C1 F2 Sc1 Y1 [No. 166]; r2SCAN+rVV10; volume 13.9 Å^3/atom
CuSe2Br [P21/c]; HSE06+D3; volume 23.3 Å^3/atom
ordered K0.5Na0.5BeF3 [No. 1]; r2SCAN+rVV10; volume 13.5 Å^3/atom
Cd1 Ni1 O3 [No. 148]; GGA-PBE; volume 11.3 Å^3/atom
C5 Re1 Ta4 [No. 160]; r²SCAN; volume 10.9 Å^3/atom
RbI2 [P-1]; rev-vdW-DF2; volume 46.9 Å^3/atom
Zr4FeP [P4/mcc], no spin; r²SCAN; volume 18.8 Å^3/atom
Ca2 Sn1 [No. 194]; r2SCAN+rVV10; volume 29.6 Å^3/atom
Hg2 La1 Si2 [No. 139]; r²SCAN; volume 22.9 Å^3/atom
BaTl4As2 [Cmmm]; r2SCAN+rVV10; volume 29.5 Å^3/atom
La2 Li1 O6 Sb1 [No. 148]; GGA-PBEsol; volume 12.5 Å^3/atom; vs lab value: La2 Li1 O6 Sb1 (P21/c): volume 12.81 Å³/atom (diffraction)
Li2 Mo1 O3 [No. 2]; r2SCAN+U; volume 9.5 Å^3/atom
CsHfReO6 [Imma]; r²SCAN; volume 16.2 Å^3/atom
SnGeO4 [I-4]; HSE; volume 19.5 Å^3/atom
Lu2Ge2O7 [P41212]; r²SCAN; volume 12.6 Å^3/atom; vs lab value: volume 12.57 Å³/atom (diffraction)
C1 N4 V5 [No. 187]; r²SCAN; volume 8.6 Å^3/atom
Ca1 Cl3 K1 [No. 221]; r2SCAN+rVV10; volume 30.0 Å^3/atom
In3 Te4 [No. 166]; r2SCAN+rVV10; volume 31.0 Å^3/atom
P1 Ti3 [No. 82]; r2SCAN+rVV10; volume 15.3 Å^3/atom
Br1 I1 [No. 63]; r2SCAN+rVV10; volume 36.5 Å^3/atom
RbNbCl6 [R-3]; r2SCAN+rVV10; volume 26.8 Å^3/atom
B1 Ba1 Be1 P2 [No. 26]; r²SCAN; volume 22.5 Å^3/atom
I1 La1 O1 [No. 129]; r2SCAN+D4; volume 26.8 Å^3/atom; vs lab value: volume 26.12 Å³/atom (diffraction)
K2AgTaO4 [P4/mmm]; r²SCAN; volume 16.0 Å^3/atom